First-principles data

[r²SCAN] Al3NP2 (Imm2), under 20 GPa pressure (remark: without LO-TO splitting): highest-frequency Γ mode without LO–TO splitting = 785 cm^-1
[PBEsol] Ba2Ca7Cd2Sr (I4mm) (remark: without LO-TO splitting): highest-frequency Γ mode without LO–TO splitting = 168 cm^-1
[PBEsol] NbNi3 (Pmmn), +1% uniaxial deformation along [010] (remark: without LO-TO splitting): highest-frequency Γ mode without LO–TO splitting = 268 cm^-1
[LDA] LuO4Sb (Cmmm) (remark: without LO-TO splitting): highest-frequency Γ mode without LO–TO splitting = 757 cm^-1
[r²SCAN] ZnSe (P3m1), +3% biaxial strain in the (0001) plane (remark: without LO-TO splitting): highest-frequency Γ mode without LO–TO splitting = 239 cm^-1; vs observed: unstrained ZnSe (zinc blende, F-43m): highest zone-centre phonon 205 cm⁻¹ (powder, 300 K, Raman scattering)
[HSE06] Cd4Zn3S6Se (R3m) (remark: without LO-TO splitting): highest-frequency Γ mode without LO–TO splitting = 332 cm^-1
[LDA] AlGaPSb (Pmc2_1), constrained to the GaAlAsSb lattice (remark: without LO-TO splitting): highest-frequency Γ mode without LO–TO splitting = 402 cm^-1
[SevenNet-0 (machine-learned potential)] Rh2TaZr (P4/mmm) (remark: doubtful: it relaxed to a cell whose proportions differ from the given one's by over 8%; without LO-TO splitting): highest-frequency Γ mode without LO–TO splitting = 150 cm^-1
[SevenNet-l3i5 (machine-learned potential)] Hf2Zr2O (P-3m1) (remark: without LO-TO splitting): highest-frequency Γ mode without LO–TO splitting = 608 cm^-1
[PET-OMAD-S (machine-learned potential)] Al2NbW5 (P-4m2) (remark: without LO-TO splitting): highest-frequency Γ mode without LO–TO splitting = 335 cm^-1
[r²SCAN] AuCuIn4 (P4/mmm), -0.5% biaxial strain in the (110) plane (remark: without LO-TO splitting): highest-frequency Γ mode without LO–TO splitting = 165 cm^-1
[r2SCAN+rVV10] AsIn (P4/nmm) (remark: without LO-TO splitting): highest-frequency Γ mode without LO–TO splitting = 190 cm^-1; vs observed: AsIn (F-43m): highest zone-centre phonon 215 cm⁻¹ (polycrystal, far-infrared reflectivity)